Simulation summary

We ran PET-OMAD-S (machine-learned potential) on Al1 B1 P2 (Amm2) (remark: doubtful: it includes the strain energy of another functional's geometry) and found that its formation energy is 0.22 eV per atom.
We ran DFT-PBE on O6 Pt1 Sr4 (R-3c) (remark: doubtful: it includes the strain energy of another functional's geometry) and found that its formation energy is -2.23 eV per atom.
We ran DFT-r2SCAN on La2 Pd2 Sn1 Zn1 (Pc) (+2.4% (100) biaxial strain, out-of-plane dimension fixed) and found that its density of states within about 0.4 eV of the Fermi level is 0.606 states/eV per atom, its energy relative to the unstrained cell is 11.41 meV/atom and its mean in-plane stress, positive in tension is 2.971 GPa.
We ran DFT-HSE06 on Ge2 Sb1 Sc1 Te5 (P3m1) (+2% strain along [1-100], no Poisson relaxation) and found that its calculated band gap is 0.66 eV.
We ran rSCAN on Al4 Cd1 O7 (C2/c) (remark: doubtful) and found that its hole mass (harmonic mean over directions) is 1.654 m_e.
We ran RPBE on Al1 Ga5 N1 Sb5 (Cm) and found that its density of states within about 0.4 eV of the Fermi level is 0.187 states/eV per atom.
We ran r2SCAN+rVV10 on CdI2-type FeBr2 (P-3m1) (+1% uniaxial strain along [11-20]) and found that its magnetic moment is 1.33 μB per atom. As measured, unstrained FeBr2 (P-3m1) has a saturation moment per atom of 1.416 μB (in a saturating field, 4.2 K, magnetization above the metamagnetic transition at 3.15 T).
We ran PBE+D3(BJ) on Mo1 S2 Se2 V1 (P3m1) (-2.4% biaxial strain parallel to (0001)) and found that its strain normal to the (0001) plane is 1.111 %.
When hcp magnesium (P6_3/mmc) (+3% biaxial strain parallel to (10-10)) is calculated with DFT-PBEsol (remark: without LO-TO splitting), the highest zone-center phonon is 235 cm⁻¹. As measured, unstrained Mg (hcp, P63/mmc) has a highest zone-centre phonon of 7.23 THz (290 K, Γ3+ mode, from force-constant fit to measured phonon data).
We ran DFT-PBE on Pb1 Si1 Zr2 (Pmn2_1) and found that its calculated band gap is 0.00 eV.
When bismuth telluroiodide (BiTeI) (P6_3mc) is calculated with HSEsol, the calculated band gap is 1.65 eV. In experiments on BiTeI (trigonal layered ambient-pressure phase, P3m1), the band gap is 0.38 eV.
When Zr4WC5 (R-3m) (+2.4% uniaxial strain along [0001]) is calculated with DFT-PBEsol, the volume is 12.3 Å³ per atom.
When rock-salt mercury sulfide is calculated with WC (remark: doubtful: it includes the strain energy of another functional's geometry), the energy relative to the P63mc (form 1) structure is 106.8 meV/atom.
When cubic sodium sulfide is calculated with DFT-PBE, the volume is 23.5 Å³ per atom. In experiments on it, the volume is 23.39 Å³/atom (diffraction).
We ran DFT-r2SCAN on Hf3 N5 Zr2 (R-3m) and found that its lattice constant a is 3.208 Å, its lattice constant c is 39.49 Å, its density is 11.15 g/cm³, its mean distance to the nearest neighbour is 2.247 Å, its shortest distance from Zr to its first shell of neighbours is 2.313 Å and its longest distance from Zr to its first shell of neighbours is 2.323 Å.
When C1 Ge1 Pb1 Sn1 (P3m1) is calculated with DFT-PBEsol, the density of states within about 0.2 eV of the Fermi level is 0.508 states/eV per atom and the mean Fermi velocity is 6.646 10⁵ m/s.
When Ge3S2Se (P-3m1) is calculated with DFT-PBEsol, the lowest optical phonon at the zone centre (negative if imaginary) is -89.02 cm⁻¹.
We ran GFN1-xTB (tight binding) on Ge5 Si1 Sn2 (P3m1) (+1.5% uniaxial strain parallel to [0001]) and found that its volume is 26.1 Å³ per atom.
When F2 O1 Sb2 Sr2 Ti2 (I4/mmm) is calculated with RPBE, the volume is 20.9 Å³ per atom.
When Sn3SO6 (Cmcm) is calculated with DFT (LDA), the volume is 16.3 Å³ per atom.
We ran DFT-PBE on Mo1 Sn1 Te8 Zr2 (P2/m) and found that its density is 6.278 g/cm³, its mean distance to the nearest neighbour is 2.838 Å, its lattice constant a is 6.694 Å, its lattice constant b is 8.193 Å, its lattice constant c is 6.842 Å and its β of the conventional cell is 91.60 °.
We ran PBE+rVV10L on Si2 Ti1 Zr1 (Pmc2_1) and found that its density of states within about 0.2 eV of the Fermi level is 0.291 states/eV per atom.
When Hg1 Y1 (Pm-3m) is calculated with WC, the volume is 24.8 Å³ per atom. Measurements on it find a volume of 24.92 Å³/atom (diffraction).
When Fe1 Mn2 Pt1 (P4/mmm) is calculated with LAK (remark: doubtful: it includes the strain energy of another functional's geometry), the formation energy is -0.09 eV per atom.